intermetallic MnFe2CoNi12 (R-3m) by optB88-vdW => density of states within about 0.4 eV of the Fermi level 1.071 states/eV per atom, spin polarisation near the Fermi level -49.73 %, largest spin moment on one atom 3.138 μB
RuCoIrNiSi8 (Pmm2) by GGA-PBE (remark: doubtful: it includes the strain energy of another functional's geometry) => energy of formation -0.35 eV/atom
ScGa2BN4 (Pm) by r2SCAN0 => calculated smallest direct gap 4.642 eV
Fe2PBr (R-3m), pressure: 6 GPa by GGA-PBE (remark: doubtful) => density of states within about 0.2 eV of the Fermi level 0.463 states/eV per atom, spin polarisation near the Fermi level -51.33 %
calcium rhenium hydride (CaReH9) (P63/mmc) by GGA-PBE => energy of formation -0.21 eV/atom
LaCuOSe (P4/nmm), -0.5% biaxial strain parallel to (110) by AM05 => mean electron mass 0.62 m_e
BaSr2MgSi2O8 (P-3m1) by HSE06@PBE => calculated smallest direct gap 6.638 eV
Sr2Ag2SiGe (Pmm2) by PET-OMat-S (machine-learned potential) (remark: doubtful: it relaxed to a cell whose proportions differ from the given one's by over 8%) => volume 25.4 Å³/atom
Ti3SiSe8 (C2/m) by SevenNet-0 (machine-learned potential) => energy of formation -0.80 eV/atom
wurtzite GaP (P63mc) by GGA-PBEsol => elastic constant C33 189.4 GPa, elastic constant C44 42.61 GPa, Poisson's ratio (Hill average) 0.243, Vickers hardness (empirical estimate) 7.943 GPa, longitudinal speed of sound in a polycrystal 6.096 km/s, transverse speed of sound in a polycrystal 3.553 km/s; vs lab value: GaP (F-43m): Poisson's ratio 0.31 (single crystal), longitudinal speed of sound 6.33 km/s, transverse speed of sound 3.75 km/s; GaP (zincblende, F-43m): hardness 940 kgf/mm², or 9.22 GPa
B2NP (R3m), biaxially strained by +2% in the (0001) plane, cell otherwise fixed by GGA-PBE => energy relative to the unstrained cell 10.90 meV/atom, mean in-plane stress, positive in tension 9.597 GPa
SrHfO3 (Cmcm), +0.5% uniaxial strain along [100] by GGA-PBEsol => calculated smallest direct gap 3.847 eV; vs lab value: SrHfO3 (Pnma): band gap 6.1 eV (film, spectroscopic ellipsometry)